Calculated properties

We ran DFT-PBE on RbLaIrO4 [I4mm] and found that its formation enthalpy is -1.71 eV atom⁻¹.
When In2AlN3 [P-3m1] is calculated with DFT-PBE, the C33 is 395.4 GPa and the C44 is 100.8 GPa.
We ran HSE06@PBE on NaLiAsPN4 [I-4] (+1.5% [001] uniaxial strain) and found that its calculated bandgap energy is 5.45 eV.
When NaYBi6 [P4/mmm] (+2.25% uniaxial strain along [001]) is calculated with PET-OMAD-S (machine-learned potential), the volume is 29.2 Å³ per atom.
When CdGeCS [Pmm2] is calculated with DFT-PBE (remark: without LO-TO splitting), the highest-frequency Γ mode without LO–TO splitting is 661 cm^-1.
When Sr2ZrTiO6 [Pmm2] is calculated with LDA+U (remark: doubtful: it includes the strain energy of another functional's geometry), the total energy with respect to the P4/mmm structure is 0.95 meV/atom.
When Al4AsP3 [P-43m] (+0.75% biaxial strain in the (111) plane) is calculated with DFT-PBEsol, the E(ε) − E(0) is 1.271 meV/atom and the average in-plane normal stress (+ tensile, − compressive) is 1.312 GPa.
When sodium niobate [Amm2] is calculated with PET-OMat-S (machine-learned potential), the volume is 13.1 Å³ per atom. Experiment gives NaNbO3 (Pbcm) a volume of 11.88 Å³/atom (diffraction).